Computed values

- Nb2WVO8 (Cmmm, No. 65): HSE06 (remark: not the ground state) max. atomic spin moment m_s 1.552 Bohr magnetons
- Zr2ScRu3 (Immm): MACE-MPA-0 (machine-learned potential) lowest Γ-point phonon frequency excluding acoustic modes (imaginary reported as negative) -43.07 cm-1
- Sr2CuO2ClI (I4mm): PBEsol E_form -2.0 eV atom⁻¹
- Li3SO4F (P-43m, No. 215): PBEsol (remark: doubtful) hole effective mass m_h* harmonically averaged over directions 4.285 m_e
- Fe2CoNi5 (Pmmm, No. 47), +1.2% strain applied along the [001] axis: PBEsol atomic volume 11 A^3/atom
- AsSeBr (P3m1, No. 156): OFR2 electron effective mass 0.42 m_e
- ZnPbTi4N2 (P-6m2, No. 187), (0001) in-plane biaxial strain of -0.8%: LDA density of states N(E) averaged over approximately E_F ± 0.2 eV 0.589 states/eV per atom, strain energy 1.178 meV per atom, mean in-plane normal stress in the tension-positive convention -1.637 GPa
- TaNbCr2Mo2 (Imm2, No. 44): r2SCAN density of states N(E) averaged over approximately E_F ± 0.2 eV 0.993 states/eV per atom
- BaSbH (P1), +3% biaxial strain in the (010) plane, other dimensions held: PBEsol mean NN distance 2.155 Å, shortest Sb–X distance (X in the first shell) 2.705 Å, maximum first-shell Sb–neighbour separation r_max 2.952 Å
- YTaN2O (C2/m): r2SCAN electron effective mass 0.48 m_e
- ZrCuAl (Imma, No. 74): AM05 atomic volume 16 A^3/atom
- Cr7Ga3 (C2/m, No. 12): r2SCAN (remark: doubtful: two programs disagree under PBEsol) lattice parameter a 13.19 Å
- Sr2VO3 (C2/m, No. 12): rMS-RPBEl (remark: doubtful: it includes the strain energy of another functional's geometry) E_form -2.2 eV atom⁻¹
- Hf3GeO (Cmcm, No. 63): PBEsol E_form -1.5 eV atom⁻¹
- PtAu2AgIn2 (R3m, No. 160), at a pressure of 6 GPa: HSE06 calculated E_gap 0.0 eV
- WRu8 (I4/mmm): GFN1-xTB (tight binding) atomic volume 14 A^3/atom
- Sb2WO6 (C2/m, No. 12): PET-OMat-S (machine-learned potential) atomic volume 15 A^3/atom; vs experimental value: Sb2WO6 (P-1): volume = 14.04 Å³/atom (295 K, diffraction)
- Nb5Ru (P4/mmm, No. 123): BEEF-vdW density of states N(E) averaged over approximately E_F ± 0.2 eV 0.772 states/eV per atom
- TaPt2Pd (Pmmn, No. 59), (001) in-plane biaxial strain of -1.6%: r2SCAN lattice parameter a 4.503 Å, b 5.471 Å, c 4.940 Å, calculated density 18.49 g cm⁻³, mean NN distance 2.732 Å, shortest Ta–X distance (X in the first shell) 2.736 Å
- Sb4TeSe3Cl4 (P3m1, No. 156): LDA E_form -0.6 eV atom⁻¹
- delafossite CuInO2 (R-3m), -1.5% uniaxial strain along [1-100], other dimensions held: SevenNet-l3i5+D3(BJ) (machine-learned potential) strain energy 1.597 meV per atom, σ (uniaxial, tension positive) -2.499 GPa
- Li2Ga2S3Te (C2, No. 5): PBEsol hole effective mass m_h* harmonically averaged over directions 0.545 m_e, Voigt–Reuss–Hill shear modulus 19.11 GPa, VRH Young's modulus 49.59 GPa, Voigt-Reuss-Hill Poisson ratio ν_VRH 0.297, polycrystalline longitudinal sound velocity 4.294 km s⁻¹
- AgNCO (Cmcm), at 8 GPa: M06-SX calculated E_gap 3.3 eV
- stannite copper cadmium tin sulfide, +0.5% strain applied along the [100] axis: PBEsol strain energy 0.057 meV per atom, σ (uniaxial, tension positive) 0.210 GPa